Q: What does HSE06+D3 give for InGaO₃ II?
A: The theoretical bandgap is 3.46 eV.
In experiments on InGaO3 (β-Ga2O3 type, C2/m), the band gap is 3.3 eV (approximate).

Task: estimate the r²SCAN result for the (30-32) surface of HoPtIn (P-62m).
Answer: specific surface energy 1.24 J/m^2

Task: estimate the r2SCANh result for SrLa7Ti8Sb8O48 (C2).
Answer: heat of formation -2.80 eV/atom

Q: What does r²SCAN give for TbRh₂Ge₂(104) (I4/mmm, No. 139)?
A: The specific surface energy is 1.38 J/m^2.

Task: estimate the HSE result for Cu3VTe3Se (R3m).
Answer: theoretical bandgap 1.11 eV

Task: estimate the HSE06, as a correction to r2SCAN+rVV10 result for the (110) surface of zinc-blende ZnS (F-43m).
Answer: HSE06 depth of the valence band maximum below the vacuum level 6.75 eV and HSE06 electron affinity of the most stable surface 3.29 eV
As measured, it has an ionisation energy of 7.5 eV ((110) face, photoemission) and an electron affinity of 3.8 eV ((110) face, photoemission ionisation energy minus band gap).

Q: What does r²SCAN give for LaSnBi (Cmcm, No. 63)?
A: The G is 33 GPa and the elastic modulus (E) is 82 GPa.

Task: estimate the r²SCAN result for Mn₂VGa(110) (Fm-3m, No. 225) (remark: on (110), N next to Mn and V, H to V).
Answer: r2SCAN activation energy for dissociation of adsorbed NH₃ 0.90 eV and DFT-r2SCAN transition-state energy for bond cleavage in NH₃ -0.115 eV

Q: What does r2SCAN+rVV10 give for CaZr₄Se₈ (R-3m, No. 166)?
A: The lowest formation energy of an AB + BA antisite defect pair is 1.02 eV.

Q: What does r2SCAN+U, Reuss's bound at 300 K give for Mg2FeF6 (P42/mnm)?
A: The B_Reuss at room temperature at the r2SCAN+U level is 101.6 GPa.

Task: estimate the r²SCAN result for ThIr3 (R-3m).
Answer: G 65 GPa and elastic modulus (E) 178 GPa

Task: estimate the r²SCAN result for Sc₃PbS (Cmcm, No. 63).
Answer: crystal elongation from the Wulff construction 1.26, flatness of the equilibrium crystal shape 1.03, Wulff area fraction of the main facet family 56 %, average surface energy of the equilibrium crystal shape 0.95 J/m^2, nanoparticle formation energy (size 5 nm) -0.978 eV/atom and equilibrium morphology sphericity 0.90

Task: estimate the r²SCAN result for DyBi₂O₄Cl(001) (P4/mmm, No. 123).
Answer: specific surface energy 0.38 J/m^2

Task: estimate the r²SCAN result for the (312) surface of V6FeAl (Pm-3).
Answer: specific surface energy 2.73 J/m^2

Q: What does r2SCAN+U give for lutetium manganite (LuMnO₃) (Pnma, No. 62)?
A: The average volume per atom is 11.0 Å^3/atom.
Measurements on LuMnO3 (P63cm) find a volume of 11.96 Å³/atom (293 K, diffraction).

Task: estimate the GGA-PBEsol result for the (10-10) surface of ZrN (P63/mmc).
Answer: specific surface energy 2.18 J/m^2